{"formula": "AgGeP3Si", "sg": "Cm, no. 8", "xc": "PET-OMAD-S (machine-learned potential)", "enthalpy of formation [eV per atom]": -0.07}
{"formula": "Al2N4SiZn", "sg": "I-42m, no. 121", "case": "on the lattice of ZnAl2GeN4", "xc": "BEEF-vdW", "calculated VBM–CBM gap [eV]": 3.10}
{"formula": "CuIn3Pd4", "sg": "P4/mmm, no. 123", "xc": "r²SCAN+SOC", "average volume per atom [A^3/atom]": 16.3}
{"formula": "Ni2B", "sg": "I4/mcm", "xc": "LDA+SOC", "average DOS within approximately ±0.2 eV of the Fermi level [states/eV per atom]": 0.608}
{"formula": "Cl2F2KNi", "sg": "P4/mmm, no. 123", "xc": "PBEsol", "bulk modulus [GPa]": 55}
{"formula": "α-N", "sg": "Pa-3", "case": "at 4.5 GPa", "xc": "r²SCAN+D3(BJ)", "remark": "doubtful: two programs disagree under rVV10", "lowest ω_opt(Γ) (< 0 if imaginary) [cm⁻¹]": 60.49}
{"formula": "Os7Re", "sg": "P-6m2, no. 187", "xc": "PBEsol", "bulk modulus [GPa]": 440}
{"formula": "HgAs2", "sg": "Pna21", "xc": "HSE06", "enthalpy of formation [eV per atom]": -0.02}
{"formula": "AuBrRb2", "sg": "P4/mmm, no. 123", "xc": "WC", "lowest ω_opt(Γ) (< 0 if imaginary) [cm⁻¹]": 45.22}
{"formula": "GaMg3O", "sg": "Pm-3m, no. 221", "xc": "HSE06", "bulk modulus [GPa]": 76}
{"formula": "CoF6Sn", "sg": "R-3, no. 148", "xc": "PBEsol", "enthalpy of formation [eV per atom]": -2.16}
{"formula": "Sb3GaS3Se3", "sg": "R3", "case": "on the lattice of In3GaS3Se3", "xc": "HSE06", "calculated Eg^dir [eV]": 1.670}
{"formula": "Au3Hf2Rh", "sg": "P4mm, no. 99", "xc": "MACE-MPA-0 (machine-learned potential)", "Voigt–Reuss–Hill shear modulus [GPa]": 54.66, "Hill-averaged Young's modulus [GPa]": 148.7, "stiffness matrix element C11 [GPa]": 199.7, "stiffness matrix element C12 [GPa]": 171.8, "stiffness matrix element C13 [GPa]": 136.3, "stiffness matrix element C33 [GPa]": 322.4}
{"formula": "ZnSnBi2", "sg": "I-42d", "xc": "r2SCAN", "a-axis lattice constant [Å]": 6.504, "cell parameter along the c axis [Å]": 13.12, "density [g cm⁻³]": 7.203, "nearest-neighbor distance averaged over all atoms [Å]": 2.777}
{"formula": "Br2ClIn2Rb", "sg": "I4/mmm, no. 139", "xc": "GW (G0W0@r²SCAN)", "calculated Eg^dir [eV]": 3.144}
{"formula": "HfO4Sn", "sg": "C2/c, no. 15", "case": "-0.75% biaxial strain in the (100) plane", "xc": "r2SCAN", "strain energy per atom [meV atom⁻¹]": 1.736, "average in-plane stress (tensile positive) [GPa]": -3.321}
{"formula": "HfSe2Te2Zr", "sg": "P2/m, no. 10", "xc": "LDA (VWN)", "average DOS within approximately ±0.2 eV of the Fermi level [states/eV per atom]": 0.192}
{"formula": "O2Sr", "sg": "Immm, no. 71", "xc": "PBEsol+D3(BJ)", "average volume per atom [A^3/atom]": 14.6, "expt.": "O2Sr (I4/mmm): volume = 13.76 Å³/atom (diffraction)"}
{"formula": "gupeiite (Fe3Si)", "xc": "LAK", "average DOS within approximately ±0.2 eV of the Fermi level [states/eV per atom]": 0.815, "avg. Fermi velocity vF [10⁵ m/s]": 3.572, "spin polarization P close to the Fermi level [%]": -60.09, "largest atomic spin magnetic moment [Bohr magnetons]": 2.753, "expt.": "ordered moment = 2.4 μB (for Fe)"}
{"formula": "FePtNi", "sg": "I4mm", "case": "+2.4% biaxial strain in the (110) plane, other dimensions held", "xc": "PBEsol+DMFT", "max. long-lived d moment (PM state) [Bohr magnetons]": 2.694, "instantaneous d-shell moment (maximum over sites) [Bohr magnetons]": 2.882}
{"formula": "Ge2MgSrZn2", "sg": "P-3m1, no. 164", "case": "-2.4% biaxial strain in the (0001) plane, other dimensions held", "xc": "PET-MAD-S 1.6 (machine-learned potential)", "lowest ω_opt(Γ) (< 0 if imaginary) [cm⁻¹]": 78.77}
{"formula": "Cs2F3O3RbW", "sg": "R3, no. 146", "xc": "r2SCAN", "remark": "doubtful: the cells may differ in a second way, such as a distortion that only some of them made, so their differences needn't come from the stated change", "static εr": 7.9}
{"formula": "AgAuPt2", "sg": "P2/m, no. 10", "case": "+2% biaxial strain in the (001) plane", "xc": "PBEsol", "average volume per atom [A^3/atom]": 16.1}
{"formula": "AsPdSc", "sg": "F-43m, no. 216", "xc": "MS2", "enthalpy of formation [eV per atom]": -1.04}